Ta2O5 (C2/m), (001) surface, 6.9 Å film by DFT (PBEsol) → electron affinity 3.76 eV; vs measured: Ta2O5 (phase not stated): electron affinity 3.3 eV
ZrHfCN (R3m, #160) by SevenNet-0 (machine-learned potential) → V/N 12.5 Å^3/atom
NiO$_8$ICl (R3, #146), ultrathin sheet, 2 layers by r2SCAN meta-GGA → CBM effective mass 0.67 m_e
zincblende GaAs by HSE06 hybrid DFT → theoretical E$_{gap}$ 1.27 eV; vs measured: band gap 1.4 eV (300 K)
L12 Ir$_3$Sc, (111) face, 9.0 Å film by PET-MAD-S 1.6 (machine-learned potential) → surface formation energy 2.25 J m-2
AlPS$_4$ (I222, #23), I$_\text{S}$, 6.25% I by r2SCAN+D3(BJ) (remark: doubtful) → total magnetic moment per cell 0.333 μB, largest local spin magnetic moment μ$_{spin}$ 0.085 μB
VTi$_2$HfSi$_4$ (Pmmm, #47) by DFT (PBEsol) → lattice parameter a 3.585 angstrom, b 4.286 angstrom, unit cell dimension c 7.538 angstrom, mass per unit volume 6.272 g/cm3, nearest-neighbor distance averaged over all atoms 2.567 angstrom, mean interatomic distance between hafnium and its 12 nearest neighbouring atoms 2.794 angstrom
VSb$_2$ (I4/mcm, #140), (101) face, 10.5 Å film by DFT-LDA → density of states N(E) averaged over approximately E$_F$ ± 0.2 eV 0.768 states/eV per atom
Al$_2$RbCsAs$_2$O$_7$ (Imm2, #44) by DFT-LDA (remark: doubtful: it includes the strain energy of another functional's geometry) → energy of mixing ΔE$_{mix}$ (reference states: Cs$_2$Al$_2$As$_2$O$_7$ and Rb$_2$Al$_2$As$_2$O$_7$, both in space group Imm2) -1.946 meV per atom
Sr2SnZrO6 (I4/m) by MACE-MPA-0 (machine-learned potential) → E$_{form}$ -2.90 eV/atom
SnMgP$_2$ (I-42d, #122), (110) face, 6.3 Å film by revTPSS → electron affinity 4.69 eV
TiHfO$_4$ (P-42$_1$m, #113) by DFT (PBE) → E$_{form}$ -3.26 eV/atom; vs measured: TiHfO4 (orthorhombic alpha-PbO2 type, disordered, Pbcn): formation enthalpy -2034 kJ/mol (powder, 298 K, oxide-melt solution calorimetry with tabulated oxide enthalpies)